Calculated properties

With MACE-MPA-0 (machine-learned potential), we obtain for hexagonal Al3CoHf2 in P6_3/mmc, hexagonal an enthalpy of formation of -0.50 eV atom⁻¹.
With HSE06, we obtain for tetragonal ZrO2 in P4_2/nmc, tetragonal (+0.75% shear strain between [100] and [001]) a me* of 0.79 m₀.
Calculations on cubic SnMg7 in Fm-3m, cubic (+3% biaxial strain in the (001) plane) with PET-MAD-S 1.6 (machine-learned potential) yield an E_strained − E_unstrained of 5.842 meV/atom and an average in-plane stress (tensile positive) of 1.200 GPa.
Experiment gives unstrained C24H56BiI9N4 (P-1) an optical gap of 1.58 eV (absorption onset). With HSE06, we obtain for C24H56BiI9N4 in P-1 (+3% uniaxial strain along [010]) a calculated band gap of 2.86 eV.
In the lab, unstrained Co2B (tetragonal CuAl2-type, I4/mcm) shows an ordered moment of 0.8 μB (for Co). With HSE12s, we obtain for tetragonal Co2B in I4/mcm, tetragonal (+1% uniaxial strain along [110]) (remark: doubtful: it relaxed to a cell whose proportions differ from the given one's by over 8%) an electronic density of states near the Fermi level (within about 0.2 eV) of 0.283 states/eV per atom, a spin polarisation of the electronic states near the Fermi level of -54.65 %, a maximum atom-resolved spin moment of 2.340 μB, an E_strained − E_unstrained of 72.85 meV/atom and a uniaxial normal stress (compression negative) of -7.069 GPa.
Calculations on In2GaAlN4 in Imm2 (+1% biaxial strain in the (001) plane) with PBEsol yield a V/N of 13.3 Å^3/atom.
Calculations on trigonal AlNiCo7Ta3 in P3m1, trigonal with HSE06 (remark: doubtful) yield an enthalpy of formation of -0.18 eV atom⁻¹.
Calculations on orthorhombic Ca3PSb in Pmmn, orthorhombic with WC yield a strong optical absorption onset E_onset at 10 μm⁻¹ of 1.617 eV, a spectral reflectance at 589 nm of 41.10 %, a RI at 589 nm of 4.090, an optical constant k at λ = 589 nm of 1.367, a RI at 193 nm of 1.121 and an optical constant k at λ = 193 nm of 1.777.